Simulation summary

Formula & Space group & System & measured & Method & Remark & Average volume per atom [Å3/atom] \\
\hline
monoclinic TiWSi$_2$ & P2$_1$/m, #11 & - & - & optPBE-vdW & - & 14.8 \\
tetragonal GaAuCa$_4$ & P4/mmm, #123 & - & - & DFT-HSE06 & - & 30.6 \\
monoclinic ordered CdI$_{0.5}$Cl$_{2.5}$ & C2, #5 & - & - & DFT-PBEsol & - & 35.0 \\
cubic ordered Zn$_{0.25}$Cd$_{0.75}$Te & P-43m, #215 & - & - & DFT-PBEsol & - & 32.5 \\
Sc2HfGa & P4/mmm & - & - & optB86b-vdW & - & 20.5 \\
orthorhombic Co$_2$SrGe$_2$ & Fmmm, #69 & - & - & AM05 & - & 16.9 \\
tetragonal W$_2$S & P4/nmm, #129 & - & - & r²SCAN+rVV10 & - & 16.3 \\
orthorhombic AlB$_3$P$_2$Sb$_2$ & Cmm2, #35 & - & - & DFT-r2SCAN & - & 17.0 \\
tetragonal Ga$_3$Os & P4$_2$/mnm, #136 & -2.4% biaxial strain in the (001) plane & - & DFT-r2SCAN & - & 17.4 \\
HgZn3Se2Te2 & R3m & - & - & MACE-MPA-0 (machine-learned potential) & - & 28.4 \\
tetragonal PtPdCo$_2$ & P4/mmm, #123 & - & - & DFT-PBEsol & - & 12.8 \\
Pd5In & P2/m & - & - & DFT-PBEsol & doubtful: it relaxed to a cell whose proportions differ from the given one's by over 8% & 15.2 \\
Rb2GeF4Br2 & I4/mmm & - & - & DFT-r2SCAN & - & 25.0 \\
tetragonal In$_2$AuNb & P4/mmm, #123 & - & - & DFT-r2SCAN & - & 19.3 \\
orthorhombic Sc$_2$O$_3$ & Pbcn, #60 & - & Sc2O3 (Ia-3): volume 11.89 Å³/atom (296 K, diffraction) & DFT-PBEsol & - & 11.1 \\
monoclinic SnAu$_2$BaTe$_2$Se$_2$ & C2, #5 & - & - & B1WC & - & 30.8 \\